Computed values

| formula | space group | system | measured | method | remark | result |
|---|---|---|---|---|---|---|
| Pt2SSe3 | Cm | at 2 GPa | - | r2SCAN+D3(BJ) | - | wavenumber of the lowest-lying optical phonon at the Brillouin zone centre (negative if imaginary) 95.58 1/cm |
| LuInSe2 | R3m | - | - | DFT-r2SCAN | - | calculated smallest direct gap 2.097 eV |
| FrLuS2 | P63/mmc | - | - | SCAN+rVV10 | - | atomic volume 28 Å³/atom |
| Sb2S2Se | R3m | - | - | rev-vdW-DF2 | - | wavenumber of the lowest-lying optical phonon at the Brillouin zone centre (negative if imaginary) 50.16 1/cm |
| IrRh5Ni3 | P31m | - | - | PET-OMat-S (machine-learned potential) | without LO-TO splitting | ω_max(Γ) 253 1/cm |
| GaAl3N4 | P3m1 | - | Al0.75Ga0.25N (alloy, wurtzite, P63mc): band gap = 5.25 eV (film, 300 K, deep-UV photoluminescence) | DFT-HSE06 | - | calculated smallest direct gap 4.731 eV |
| CaAg2Ge2 | I4/mmm | uniaxial [110] strain of +1% | unstrained CaAg2Ge2 (ThCr2Si2 type, I4/mmm): a = 4.33, c = 10.93 Å | DFT-r2SCAN | - | unit cell dimension a 4.329 Å; unit-cell parameter c 10.91 Å; mass per unit volume 6.518 g/cm^3; mean distance to the closest neighbouring atom 2.671 Å; shortest Ge nearest-neighbour distance 2.394 Å; longest Ge–X distance (X = first-shell neighbor) 2.651 Å |
| Sn3Cu2In | P-6m2 | - | - | DFT-r2SCAN | - | mass per unit volume 7.629 g/cm^3; mean distance to the closest neighbouring atom 2.827 Å; unit cell dimension a 3.352 Å; unit-cell parameter c 13.38 Å; mean bond length between the Sn site and its 12 nearest neighbours 3.281 Å |